HSE06 hybrid DFT gives the In-Cd-Bi compound In3CdBi in P21/m a calculated bandgap energy of 0.0 eV.

PBEsol+DMFT gives the Cr-Au compound Cr3Au5 in Cmmm (under an applied pressure of 2 GPa) (remark: not the ground state) a calculated bandgap energy of 0.0 eV.

MS-B86bl gives GaB5P6 in P3m1 (under biaxial strain of -1.5% in the (10-10) plane) a calculated bandgap energy of 0.0 eV.

HSE06 hybrid DFT gives W4PtGaS8 (tungsten platinum gallium sulfide) in F-43m a calculated bandgap energy of 0.0 eV.

r2SCAN meta-GGA predicts that the La-Co compound La2Co in R-3m (same cell size and shape as La2Rh) has a calculated bandgap energy of 0.0 eV.

HSE06 hybrid DFT predicts that MoPt5Cu4 in P4/mmm has a calculated bandgap energy of 0.0 eV.

DFT (PBEsol) gives BaTiSe3 (barium titanium selenide) in P3m1 (applied [0001]–[11-20] shear of +4.5%) a calculated bandgap energy of 0.5 eV. In experiments on unstrained BaTiSe3 (P31c), the band gap is 0.2 eV (lowest absorption edge in polarised infrared transmission).

HSE06 hybrid DFT gives La2PdAs2 (lanthanum palladium arsenide) in P63/mmc (under biaxial strain of +1% in the (0001) plane) a calculated bandgap energy of 0.0 eV.

DFT-LDA predicts that MoNi3Cu4 in P-4m2 has a calculated bandgap energy of 0.0 eV.

DFT-LDA predicts that ordered GaAs0.75P0.25 in P-43m has a calculated bandgap energy of 0.8 eV. In the lab, GaAs0.75P0.25 (alloy, F-43m) shows a band gap of 1.72 eV (film, photoluminescence).

HSE06 hybrid DFT predicts that Sc6WO12 (scandium tungsten oxide) in R-3 (under biaxial strain of -2.4% in the (0001) plane) has a calculated bandgap energy of 4.8 eV.

DFT-LDA gives MoZrSeTe3 in P3m1 a calculated bandgap energy of 0.0 eV.

PBEsol+DMFT gives NaScRuH6 (sodium scandium ruthenium hydride) in F-43m a calculated bandgap energy of 2.6 eV.

vdW-DF2 gives Ir4AgCu in Amm2 (+1.2% uniaxial strain along [010]) a calculated bandgap energy of 0.0 eV.

HSE06 hybrid DFT predicts that Na2MgIBr3 in Immm (under an applied pressure of 1.5 GPa) has a calculated bandgap energy of 4.2 eV.

DFT (PBEsol) gives CdMnS2 in Cm (-1% biaxial strain in the (100) plane) a calculated bandgap energy of 1.2 eV. When unstrained Mn0.5Cd0.5S (alloy) is measured, the optical gap is 2.24 eV (powder, direct-gap plot, (αhν)^2, diffuse reflectance Tauc plot).